| Crystal | Symmetry | Case | experimental value | Method | Remark | Result |
|---|---|---|---|---|---|---|
| AgSnTlS3 | Cmcm | +0.8% biaxial strain parallel to (001) | - | HSE06 | - | theoretical direct band gap 1.080 eV; median energy of optical excitations 4.159 eV |
| Sr2Ga2Bi | Cmmm | - | - | HSEsol+SOC | - | theoretical energy band gap 0.0 eV |
| C4H10N2O4 | P212121 | -1.5% biaxial strain in the (001) plane, other dimensions held | unstrained C4H10N2O4 (P212121): optical gap = 5.1 eV (single crystal, UV-vis absorbance and diffuse reflectance edge) | HSE06+D3 | - | theoretical direct band gap 6.739 eV; hole effective mass (harmonic mean over directions) 4.476 mₑ |
| Cu3SbTe4 | I-42m | - | - | PBEsol | - | heat of formation 0.0 eV atom⁻¹ |
| Y2TiAu6 | P6/mmm | - | - | r2SCAN | doubtful | average DOS within approximately ±0.2 eV of the Fermi level 0.718 states/eV per atom |
| LiAg2Cl3 | Cmcm | - | - | MACE-MPA-0+D3(BJ) (machine-learned potential) | - | mean atomic volume 20 Å3/atom |
| MnIr2Zn | P4/mmm | - | - | MACE-MPA-0 (machine-learned potential) | not the ground state | lowest optical-branch frequency at the BZ center (negative for an imaginary mode) 82.55 cm-1 |
| SrNiPdAlSi | Pma2 | - | - | PBEsol | - | heat of formation -0.6 eV atom⁻¹ |
| Zr3HfAl2C2 | P-3m1 | - | - | PBEsol | - | average DOS within approximately ±0.4 eV of the Fermi level 0.416 states/eV per atom |
| Ca2HfTiO6 | I4/m | ε_[100] = +1.6%, uniaxial | - | HSE06 | - | mean atomic volume 12 Å3/atom |
| In3GaAl3P7 | R3m | - | - | PBEsol | - | heat of formation -0.4 eV atom⁻¹ |
| Cd3ZnS3Te | P3m1 | ε_[11-20] = +1%, uniaxial | - | N12 | - | ΔE vs. the undeformed cell 0.178 meV per atom; uniaxial stress (+ tensile, − compressive) 0.419 GPa |
| NaLiMgZrSe4 | P2/m | ε_[100] = -1.5%, uniaxial | - | r2SCAN | - | hole effective mass (harmonic mean over directions) 0.471 mₑ; ΔE vs. the undeformed cell 1.324 meV per atom; uniaxial stress (+ tensile, − compressive) -1.314 GPa |
| AuSe | I4/m | - | AuSe (C2/m): volume = 23.02 Å³/atom (diffraction) | PBEsol | - | mean atomic volume 24 Å3/atom |
| In2Sc3AlN6 | Pm | - | - | MACE-MPA-0+D3(BJ) (machine-learned potential) | - | heat of formation -1.2 eV atom⁻¹ |
| Ti8C2N3 | C2/m | -0.75% biaxial strain parallel to (001) | - | PBEsol | - | average DOS within approximately ±0.4 eV of the Fermi level 0.493 states/eV per atom; ΔE vs. the undeformed cell 1.752 meV per atom; half-trace of the in-plane stress tensor (compression negative) -3.217 GPa |
| MgZrCuRh | P-42m | - | - | MACE-MPA-0 (machine-learned potential) | - | heat of formation -0.4 eV atom⁻¹ |
| L12 Pt3Ga | - | shear strain of +4.5% between the [110] and [001] directions | - | PET-OMat-S (machine-learned potential) | - | ΔE vs. the undeformed cell 8.457 meV per atom; shear stress τ 3.930 GPa |
| Sc2Ni9Ga | P4/mmm | - | - | r2SCAN | doubtful | lowest optical-branch frequency at the BZ center (negative for an imaginary mode) 103.4 cm-1 |
| Pt3Cu2Al | Cmmm | - | - | SevenNet-0 (machine-learned potential) | - | heat of formation -0.6 eV atom⁻¹ |
| La3Ag3Si2Ge | P-62m | - | - | r2SCAN | - | bulk modulus K 74 GPa |
| Sc4Pt3In | R-3m | - | - | HSE06 | - | heat of formation -1.2 eV atom⁻¹ |
| Co3Al2Si | P4/mmm | nonmagnetic calculation | - | PBEsol+SOC | - | average DOS within approximately ±0.4 eV of the Fermi level 0.610 states/eV per atom; energy difference ΔE relative to the calculation started from ferromagnetic (FM) order 10.95 meV per Co atom |
| Sm2MnIr2 | C2/m | - | - | HSE06 | - | average DOS within approximately ±0.4 eV of the Fermi level 0.653 states/eV per atom; spin polarization around the Fermi energy 37.94 %; maximum site-projected spin moment 5.212 μB |